First-principles data

Calculations on Cu2Ga4S6IBr in #1 with r2SCAN yield an average electron effective mass of 0.24 m_0. In experiments on BaV3O8 (P21/m), a = 7.432, b = 5.549, c = 8.2 Å (monoclinic, powder XRD, on the paper's own axes). Calculations on BaV3O8 in #11 with r2SCAN yield an a-axis length of 7.423 Å, a b of 5.530 Å and a lattice parameter c of 8.231 Å. Calculations on the La2RhSn4(0 1 0) surface in #38 (slab thickness = 6.9 Å) with PBEsol (remark: doubtful: the cell's symmetry or starting geometry may have kept it from a lower structure) yield a N(E) within ~0.2 eV of EF of 0.908 states/eV per atom. Calculations on Ta substituting for Pt (11-fold site) in Pt2Si in P31m (1 in 18) with r2SCAN yield a substitutional energy of 0.39 eV.